DFT results

With DFT (PBEsol), we obtain for MgDy in Pm-3m, no. 221 a cell volume per atom of 26.8 Å³ per atom. Experiment gives it a volume of 27.13 Å³/atom (diffraction).

Calculations on SrCu2O2 in I4_1/amd, no. 141 (+1% biaxial strain in the (110) plane) with PET-OMat-S (machine-learned potential) yield an elastic strain energy of 1.194 meV atom⁻¹ and a direction-averaged in-plane stress σ_ip (positive for tension) of 1.255 GPa.

Calculations on BiLaO3 in Pmm2, no. 25 with PBE+D3(BJ) yield a cell volume per atom of 18.2 Å³ per atom.

With GLLB-SC, we obtain for CdS in P63mc (on the lattice of CdSe) a calculated minimum vertical band gap of 2.010 eV. When unstrained CdS (greenockite, P63mc) is measured, the band gap is 2.4 eV.

With DFT (PBE), we obtain for Li2Pt7Pd7 in Cm, no. 8 (+1.6% biaxial strain in the (010) plane, other dimensions held) an average nearest-neighbour interatomic distance of 2.758 Å, a distance from lithium to the closest atom in its first coordination shell of 2.761 Å and a d_max from Li to its first coordination shell of 2.855 Å.

Calculations on wurtzite beryllium telluride (-0.75% biaxial strain in the (0001) plane) with DFT (PBEsol) yield a static dielectric constant κ of 8.4.

Calculations on an isolated sheet of YI3 (yttrium(III) iodide) (on the lattice of SbI3) with PET-MAD-S 1.6 (machine-learned potential) yield a frequency of the lowest Γ-point optical mode (negative values denote imaginary frequencies) of 32.27 cm⁻¹.

Calculations on TiCo in P4/mmm, no. 123 (at 9 GPa) with DFT (PBEsol) yield a cell volume per atom of 12.1 Å³ per atom.

With DFT (PBEsol), we obtain for Sn3C2Ge in I-4m2, no. 119 a formation enthalpy of 0.75 eV per atom.

With SevenNet-0+D3(BJ) (machine-learned potential), we obtain for SrAl2TiO6 in R32, no. 155 (at 7.5 GPa) a cell volume per atom of 9.7 Å³ per atom.

With PET-OMAD-S (machine-learned potential), we obtain for Mg2GeSiN4 in P2_1, no. 4 (+0.5% biaxial strain in the (010) plane) a cell volume per atom of 11.3 Å³ per atom.

Calculations on WCo3 in Pm-3m with DFT (PBEsol) (remark: without LO-TO splitting) yield a top zone-centre optical mode of 266 cm⁻¹.

With DFT (PBE), we obtain for KYZr2O6 in P4/mmm, no. 123 a reciprocal of the direction-averaged inverse hole effective mass of 1.637 m0.

With DFT (PBE), we obtain for Ti2Mo2CN in I-4m2, no. 119 (+2.4% biaxial strain in the (100) plane) a cell volume per atom of 13.2 Å³ per atom.

With DFT (PBEsol), we obtain for CoNiCuAl in P4mm, no. 99 (on the lattice of IrNiCuAl) a magnetic moment of 0.44 Bohr magnetons per atom.

With DFT (r2SCAN), we obtain for CaMgGe in F-43m, no. 216 an electron effective mass of 0.35 m0.

With PET-OMAD-S (machine-learned potential), we obtain for InGa3Al2N6 in Cm, no. 8 (+1% biaxial strain in the (001) plane) an elastic strain energy of 2.689 meV atom⁻¹ and a direction-averaged in-plane stress σ_ip (positive for tension) of 3.655 GPa.

Calculations on Sr2ZrTiO6 in Fm-3m, no. 225 (-1% biaxial strain in the (111) plane) with DFT (r2SCAN) yield a cell volume per atom of 12.9 Å³ per atom.

Calculations on Pb6SSe2Te3 in C2, no. 5 (+1.6% biaxial strain in the (100) plane) with DFT (PBE) yield a d_max from Pb to its first coordination shell of 3.505 Å and a perpendicular strain ε_⊥ along the (100) normal of -1.297 %.

With hybrid DFT (HSE06), we obtain for an isolated sheet of WTe2 (tungsten telluride) a calculated minimum vertical band gap of 1.495 eV.

With DFT (r2SCAN), we obtain for CuAl2 in I4/mmm a calculated band-gap energy of 0.00 eV. As measured, CuAl2 (CuAl2 type, I4/mcm) has a band gap of 0 eV (a metal, no gap).

With DFT (LDA), we obtain for trigonal tellurium (-1.5% biaxial strain in the (0001) plane) a calculated band-gap energy of 0.00 eV. Experiment gives unstrained Te (P3121) a band gap of 0.33 eV (298 K).

With DFT (PBE), we obtain for GeAl2 in P-3m1 a frequency of the lowest Γ-point optical mode (negative values denote imaginary frequencies) of 65.99 cm⁻¹.

Calculations on PbSi3C4 in P3m1, no. 156 with DFT (PBE) (remark: without LO-TO splitting) yield a top zone-centre optical mode of 886 cm⁻¹.